crystal, space group, case, method, remark, result, expt.
RbHgH3, Pm-3m, -, PBEsol, -, density of states within about 0.2 eV of the Fermi level 0.125 states/eV per atom, -
rock-salt AgF, Fm-3m, "biaxial ε∥ = -1%, (110) plane", PBEsol, doubtful, density of states within about 0.2 eV of the Fermi level 0.215 states/eV per atom, -
InBTeF4, F-43m, -, PBE, doubtful, density of states within about 0.2 eV of the Fermi level 0.103 states/eV per atom, -
InBNSb, R3m, -, vdW-DF-C09, -, density of states within about 0.2 eV of the Fermi level 0.125 states/eV per atom, -
BaSrCd4Si4, Cm, "biaxial ε∥ = +3%, (001) plane", PBE+D3, -, density of states within about 0.2 eV of the Fermi level 0.307 states/eV per atom, -
CaSnSe2Te, -, freestanding sheet, WC, -, density of states within about 0.2 eV of the Fermi level 0.829 states/eV per atom, -
Pd3AgCuIn, P-6m2, 2.5 GPa, PBE, -, density of states within about 0.2 eV of the Fermi level 0.376 states/eV per atom, -
BiRuFe2O6, R3, -, r2SCAN, -, density of states within about 0.2 eV of the Fermi level 0.469 states/eV per atom; spin polarisation near the Fermi level -98.95 %; largest spin moment on one atom 3.892 μB, -
B31 NiSi, -, "biaxial ε∥ = -1.5%, (001) plane", r2SCAN, -, "density of states within about 0.2 eV of the Fermi level 0.253 states/eV per atom; energy relative to the unstrained cell 6.254 meV/atom; mean in-plane stress, positive in tension -5.501 GPa", -
TaNb3As2P2, Pmm2, -, r2SCAN, doubtful, density of states within about 0.2 eV of the Fermi level 0.103 states/eV per atom, -
ZrN, P63/mmc, -, PBEsol, -, density of states within about 0.2 eV of the Fermi level 0.271 states/eV per atom, -
CoB, Pnma, [010] axis strained uniaxially by +1.2%, PBE, doubtful, density of states within about 0.2 eV of the Fermi level 0.198 states/eV per atom, -
AgSn2As2, R-3m, -, AM05, -, density of states within about 0.2 eV of the Fermi level 0.354 states/eV per atom, -
SrHfRu4Si4, C2/m, +1.6% biaxial (010) strain at constant perpendicular cell length, r2SCAN, -, density of states within about 0.2 eV of the Fermi level 0.449 states/eV per atom, -
VWN2, Pmn21, "biaxial ε∥ = +3%, (001) plane", r2SCAN, -, "density of states within about 0.2 eV of the Fermi level 0.616 states/eV per atom; energy relative to the unstrained cell 15.87 meV/atom; mean in-plane stress, positive in tension 7.905 GPa", -
CsCl-type NbRu, -, -, PBE, -, density of states within about 0.2 eV of the Fermi level 1.588 states/eV per atom; mean Fermi velocity 3.087 10⁵ m/s, -
CuCoP, P-62m, -, PBE, -, density of states within about 0.2 eV of the Fermi level 0.741 states/eV per atom, -
Y2AuO4, I4/mmm, -, PBE+U, doubtful, density of states within about 0.2 eV of the Fermi level 0.059 states/eV per atom, -
Co2Ni2GeSi3, Pm, using the Ir2Ni2GeSi3 cell parameters, PBE, -, density of states within about 0.2 eV of the Fermi level 0.348 states/eV per atom, -
Ga4N3As, Pmm2, "+0.75% shear, axes [010] and [100]", PBE, -, density of states within about 0.2 eV of the Fermi level 0.087 states/eV per atom; energy relative to the unstrained cell 0.126 meV/atom; shear stress 0.379 GPa, -
HfTaC2, P-4m2, -, r2SCAN+rVV10, -, density of states within about 0.2 eV of the Fermi level 0.303 states/eV per atom; mean Fermi velocity 6.421 10⁵ m/s, -
ordered Cs0.5Li0.5Au, P4/mmm, 2 GPa, PBEsol, doubtful, density of states within about 0.2 eV of the Fermi level 0.117 states/eV per atom, -
In3BAs4, R3m, -, PBE, -, density of states within about 0.2 eV of the Fermi level 0.054 states/eV per atom, -
TaC, R3m, -, optB88-vdW, -, density of states within about 0.2 eV of the Fermi level 0.356 states/eV per atom; mean Fermi velocity 3.127 10⁵ m/s, -
Sb4Se2STe3, Cm, "biaxial ε∥ = +1.5%, (010) plane", PBEsol, "doubtful: the average over energy may be far from the value at the Fermi level itself, and can even change the other way", density of states within about 0.2 eV of the Fermi level 0.169 states/eV per atom, -
LiMgPtSn, F-43m, -, PBEsol, -, density of states within about 0.2 eV of the Fermi level 0.269 states/eV per atom; mean Fermi velocity 9.789 10⁵ m/s, -
TaPtSe4, P2/m, -, vdW-DF, -, density of states within about 0.2 eV of the Fermi level 0.576 states/eV per atom, -
hcp Co, -, -, PBEsol, -, density of states within about 0.2 eV of the Fermi level 0.888 states/eV per atom; spin polarisation near the Fermi level -63.88 %; largest spin moment on one atom 1.682 μB, "ordered moment 1.71 μB (powder, for Co)"
Ta3Al5, Pmmm, "+5.4% shear, axes [010] and [100]", optB86b-vdW, -, density of states within about 0.2 eV of the Fermi level 0.492 states/eV per atom, -
ordered Si2.5Ge0.5C2, R3m, -, rev-vdW-DF2, -, density of states within about 0.2 eV of the Fermi level 0.187 states/eV per atom, -
NbW3CN3, P3m1, -, WC, -, density of states within about 0.2 eV of the Fermi level 0.383 states/eV per atom, -
Nb2S5, I4/mmm, 4 GPa, LDA, -, density of states within about 0.2 eV of the Fermi level 0.408 states/eV per atom, -